DFT results

HSE06 run on Ba2TiFeO6 (space group Fm-3m, cubic) finished: formation energy = -2.55 eV per atom
r2SCAN run on Cd3Y6Al2In (space group Immm) finished: calculated electronic band gap = 0.00 eV
r2SCAN run on TiV2Si2C5 (space group P3m1), on the lattice of TiNb2Si2C5 (remark: without LO-TO splitting) finished: highest phonon wavenumber at q = 0 (without LO–TO splitting) = 716 cm⁻¹
SevenNet-l3i5 (machine-learned potential) run on TmLa2O4I (space group P4/mmm) finished: lowest zone-centre optic mode frequency (negative when imaginary) = 48.37 cm⁻¹
PET-OMAD-S (machine-learned potential) run on cadmium diarsenide (space group I4_122, tetragonal), at 1.5 GPa (remark: without LO-TO splitting) finished: highest phonon wavenumber at q = 0 (without LO–TO splitting) = 251 cm⁻¹
r2SCAN run on Ir2RhCu (space group I-4m2, tetragonal) finished: 300 K lattice-scattering resistivity in the basal plane = 9.557 micro-ohm cm, c-axis electron-phonon resistivity at 300 K = 31.93 micro-ohm cm, EPC constant λ = 0.384, electronic mean free path ℓ at 300 K = 5.972 nm
PBEsol run on VNbAs2P2 (space group Cm, monoclinic) finished: formation energy = -0.60 eV per atom
AM05 run on InGaAlSb3 (space group Cm, monoclinic) (remark: doubtful: the gap is so narrow that the bands may be crossed or inverted) finished: calculated electronic band gap = 0.03 eV
r2SCAN run on monoclinic barium bismuthate (space group C2/m, monoclinic), +2% biaxial strain in the (001) plane finished: a-axis length = 10.86 angstrom, b = 6.274 angstrom, c lattice constant = 6.179 angstrom, calculated density = 7.731 g cm⁻³, ⟨d_NN⟩ = 2.267 angstrom, d_min(O–first shell) = 2.136 angstrom; vs experiment: BaBiO3 (monoclinic distorted perovskite, C2/m): a = 6.182, b = 6.136, c = 8.663 Å (ceramic, 300 K, X-ray powder diffraction, on the paper's own axes); unstrained BaBiO3 (orthorhombic): density = 7.88 g/cm³
GAM run on HfTe (space group P-6m2) (remark: doubtful: it relaxed to a cell whose proportions differ from the given one's by over 8%) finished: lowest zone-centre optic mode frequency (negative when imaginary) = 168.2 cm⁻¹
MS0 run on AlNbO4 (space group P2/c) finished: electron band mass = 1.44 m_0
AM05 run on tungsten (space group Pm-3n, cubic), +1.5% biaxial strain in the (001) plane finished: volume = 16.0 Å³/atom; vs experiment: unstrained W (Pm-3n): volume = 16.42 Å³/atom (diffraction)
HSE12s run on Gd3GaO (space group Pm-3m, cubic), -3.6% uniaxial strain along [001], other dimensions held (remark: not the ground state) finished: calculated electronic band gap = 0.00 eV
PBEsol run on Na2Ga2SSe3 (space group C2) finished: bulk modulus = 30 GPa
r2SCAN run on TaW3 (space group Immm), -2% biaxial strain in the (001) plane finished: DOS within ~0.2 eV of E_F = 0.356 states/eV per atom, average v_F = 8.060 10⁵ m/s, strain energy per atom = 20.92 meV per atom, average in-plane stress (σ_xx + σ_yy)/2 (tensile > 0) = -10.40 GPa
LMBJ run on CdZn7Se2Te6 (space group Pmm2, orthorhombic), +0.8% biaxial strain in the (010) plane finished: calculated minimum vertical band gap = 2.075 eV
MS2 run on NaSnH (space group P2_1/m, monoclinic) (remark: doubtful: it includes the strain energy of another functional's geometry) finished: formation energy = -0.13 eV per atom
HSE06 run on Co3Ga2Ge (space group Cmmm, orthorhombic), +2.4% shear strain between [100] and [001] finished: calculated electronic band gap = 0.00 eV
LDA run on V4NiPd (space group Cmmm), +3% biaxial strain in the (001) plane, other dimensions held finished: DOS within ~0.2 eV of E_F = 1.152 states/eV per atom
PBEsol run on AuSnBi (space group F-43m) finished: lowest zone-centre optic mode frequency (negative when imaginary) = 87.94 cm⁻¹
MS0 run on Ca2AgZn (space group P4/mmm, tetragonal) finished: volume = 25.2 Å³/atom
SCAN run on Cs2Rb2CdP2 (space group R-3m, rhombohedral), on the lattice of Cs2K2CdP2 finished: calculated electronic band gap = 1.00 eV
r2SCAN run on BePbSb2 (space group I-42d) finished: volume = 29.3 Å³/atom
PBEsol+SOC run on VS2 (space group R-3m), +0.8% biaxial strain in the (0001) plane finished: calculated electronic band gap = 0.00 eV